Simulation summary

Q: What does PBEsol on HSE06 bands with spin–orbit coupling give for trigonal ordered In0.5Al0.5N (space group P3m1, no. 156) (under biaxial strain of -1.2% in the (10-10) plane)?
A: The spherically averaged electron mobility μn (300 K) is 836.1 cm2/V·s, the mean μe in the strained plane at room temperature is 837.2 cm2/V·s, the electron mobility perpendicular to the strained plane at room temperature is 833.9 cm2/V·s, the 300 K hole mobility μp, avg. over crystal directions is 53.79 cm2/V·s, the mean μp within the strained plane at room temperature is 65.31 cm2/V·s and the p-type carrier mobility at room temperature, perpendicular to the plane of applied strain is 30.75 cm2/V·s.

Task: estimate the PBEsol on HSE06 bands with spin–orbit coupling result for tetragonal ordered AlAs0.5Sb0.5 (space group P-4m2, no. 115).
Answer: spherically averaged electron mobility μn (300 K) 1449 cm2/V·s, electron mobility in the ab plane at room temperature 1467 cm2/V·s, μe along c at room temperature 1412 cm2/V·s, mean μe in the strained plane at room temperature 1467 cm2/V·s and electron mobility perpendicular to the strained plane at room temperature 1412 cm2/V·s

Task: estimate the PBEsol on HSE06 bands with spin–orbit coupling result for tetragonal Ca3BN3 (space group P4/mmm, no. 123) (under biaxial strain of -3.6% in the (001) plane).
Answer: spherically averaged electron mobility μn (300 K) 70.47 cm2/V·s, mean μe in the strained plane at room temperature 66.19 cm2/V·s and electron mobility perpendicular to the strained plane at room temperature 79.04 cm2/V·s

Task: estimate the PBEsol on HSE06 bands with spin–orbit coupling result for trigonal GaBNP (space group P3m1, no. 156) (under biaxial strain of +3.6% in the (0001) plane).
Answer: spherically averaged electron mobility μn (300 K) 800.3 cm2/V·s, mean μe in the strained plane at room temperature 718.2 cm2/V·s, electron mobility perpendicular to the strained plane at room temperature 964.6 cm2/V·s, 300 K hole mobility μp, avg. over crystal directions 155.3 cm2/V·s, mean μp within the strained plane at room temperature 197.9 cm2/V·s and p-type carrier mobility at room temperature, perpendicular to the plane of applied strain 70.19 cm2/V·s

Task: estimate the PBEsol on HSE06 bands with spin–orbit coupling result for MgGeN2 (space group R-3m).
Answer: spherically averaged electron mobility μn (300 K) 394.4 cm2/V·s, electron mobility in the ab plane at room temperature 441.7 cm2/V·s, μe along c at room temperature 299.8 cm2/V·s, mean μe in the strained plane at room temperature 441.7 cm2/V·s, electron mobility perpendicular to the strained plane at room temperature 299.8 cm2/V·s and 300 K hole mobility μp, avg. over crystal directions 71.78 cm2/V·s

Task: estimate the PBEsol on HSE06 bands with spin–orbit coupling result for BeZnSeTe (space group R3m) (+1% uniaxial strain along [0001]).
Answer: spherically averaged electron mobility μn (300 K) 822.0 cm2/V·s, electron mobility μe in the loading direction at room temperature 839.0 cm2/V·s, mean electron mobility transverse to the applied stress at room temperature 813.6 cm2/V·s, 300 K hole mobility μp, avg. over crystal directions 242.6 cm2/V·s, hole mobility along the stress direction at room temperature 90.06 cm2/V·s and 300 K mobility of holes averaged over directions perpendicular to the stress 318.8 cm2/V·s

Q: What does PBEsol on HSE06 bands with spin–orbit coupling give for zinc-blende InP (space group F-43m) (-0.75% biaxial strain in the (111) plane)?
A: The spherically averaged electron mobility μn (300 K) is 3630 cm2/V·s, the mean μe in the strained plane at room temperature is 3573 cm2/V·s, the electron mobility perpendicular to the strained plane at room temperature is 3744 cm2/V·s, the 300 K hole mobility μp, avg. over crystal directions is 207.5 cm2/V·s, the mean μp within the strained plane at room temperature is 259.9 cm2/V·s and the p-type carrier mobility at room temperature, perpendicular to the plane of applied strain is 102.7 cm2/V·s.
When unstrained InP (F-43m) is measured, the electron mobility is 5400 cm²/(V s) (300 K, handbook's upper value for pure samples). When unstrained InP (zincblende, F-43m) is measured, the hole mobility is 0.015 m²/(V s) (298 K).

Task: estimate the PBEsol on HSE06 bands with spin–orbit coupling result for rutile-type SiO2 (at 4 gigapascals).
Answer: spherically averaged electron mobility μn (300 K) 368.4 cm2/V·s, electron mobility in the ab plane at room temperature 332.1 cm2/V·s and μe along c at room temperature 441.2 cm2/V·s
Experimentally, SiO2 (amorphous, vitreous) at ambient pressure has an electron mobility of 20 cm²/(V s) (approximate value). Experimentally, SiO2 (phase not stated) at ambient pressure has an electron mobility of 20 cm²/(V s) (300 K).